* FeCuP (iron copper phosphide) (P4/nmm): rev-vdW-DF2 energy of formation -0.3 eV/atom
* YRuPO (P4/nmm): PBEsol elastic constant C33 135.5 GPa, elastic constant C44 32.61 GPa, Poisson's ratio (Hill average) 0.312, longitudinal speed of sound in a polycrystal 5.474 km/s, transverse speed of sound in a polycrystal 2.863 km/s, elastic Debye temperature 385.2 K
* Ta2SiC (P63/mmc): HSE06 (remark: without LO-TO splitting) top optical phonon 652 cm-1
* double perovskite Sr$_2$AlTaO$_6$ (Fm$\bar{3}$m), -2.4% [001] uniaxial strain: ωB97X calculated smallest direct gap 10.33 eV, energy relative to the unstrained cell 5.683 meV/atom, uniaxial stress, positive in tension -6.408 GPa
* intermetallic ZrAgCu$_4$ (F$\bar{4}$3m): HISS calculated band gap 0.0 eV
* Sc$_2$SeTe (R$\bar{3}$m): LDA density of states within about 0.2 eV of the Fermi level 0.548 states/eV per atom, mean Fermi velocity 3.451 10⁵ m/s
* Ca$_4$TeSI$_2$ (P2/m): HSE06 volume 30 Å³/atom
* Mg3CdZn4Se8 (P3m1), on the lattice of Mg3CdZn4S8: HSE06 calculated band gap 2.5 eV
* SSe$_2$ (P4$_1$2$_1$2): OFR2 volume 26 Å³/atom
* intermetallic NaMgLaAg (F$\bar{4}$3m): r2SCAN density 4.531 g/cm³, mean distance to the nearest neighbour 3.271 Å, lattice constant a 7.554 Å, mean distance from the Na site to its 8 nearest neighbours 3.271 Å
* AlBrI$_2$ (Cm): rVV10 lowest optical phonon at the zone centre (negative if imaginary) 36.64 cm⁻¹
* SiGe$_2$ (Pnnm): PBEsol volume 18 Å³/atom
* LaAgCdSb$_2$ (lanthanum silver cadmium antimonide) (P3m1): LDA lowest optical phonon at the zone centre (negative if imaginary) 42.61 cm⁻¹
* Al$_2$S$_3$ (aluminum sulfide) (Imm2): r2SCAN density 2.285 g/cm³, mean distance to the nearest neighbour 2.222 Å, lattice constant a 3.665 Å, lattice constant b 11.13 Å, lattice constant c 5.351 Å, mean distance from the S site to its first shell of neighbours 2.264 Å; vs measured: Al2S3 (wurtzite): density 2550 kg/m³
* GaAlPAs (R3m), -1% [0001] uniaxial strain: r2SCAN (remark: without LO-TO splitting) top optical phonon 437 cm-1
* intermetallic MgCu$_5$ (Cmmm), lattice fixed to that of MgNi$_5$: EAM (force field) (remark: without LO-TO splitting) top optical phonon 379 cm-1
* B1 BeTe: LDA (VWN) (remark: doubtful: it includes the strain energy of another functional's geometry) energy relative to the zinc blende structure 468.0 meV/atom
* intermetallic Ir$_3$Rh (Pm$\bar{3}$m): HSE12s volume 14 Å³/atom
* B$_3$P$_2$Sb (Imm2): r2SCAN shear modulus (Hill average) 137.9 GPa, Young's modulus (Hill average) 313.6 GPa, Poisson's ratio (Hill average) 0.137, Vickers hardness (empirical estimate) 20.83 GPa, longitudinal speed of sound in a polycrystal 8.608 km/s
* CdZnTe$_2$ (cadmium zinc telluride) (P$\bar{4}$m2): PBEsol calculated band gap 0.8 eV
* NaAlS$_2$ (sodium aluminum sulfide) (I$\bar{4}$m2): MACE-MPA-0 (machine-learned potential) elastic constant C11 122.4 GPa, elastic constant C12 9.34 GPa, elastic constant C13 17.67 GPa, elastic constant C33 79.53 GPa, elastic constant C44 -2.69 GPa
* TaW$_2$Ge$_6$ (tantalum tungsten germanide) (C222): vdW-DF3-opt1 volume 15 Å³/atom
* ZnMoO$_4$ (zinc molybdenum oxide) (I4$_1$/a): LDA calculated smallest direct gap 1.505 eV; vs measured: ZnMoO4 (P2/c): band gap 3.17 eV (powder, diffuse reflectance)
* In$_5$N$_2$P$_2$As (R3m), +2.4% isotropic strain within the (0001) plane: PBEsol density of states within about 0.2 eV of the Fermi level 0.086 states/eV per atom, energy relative to the unstrained cell 10.43 meV/atom, mean in-plane stress, positive in tension 3.078 GPa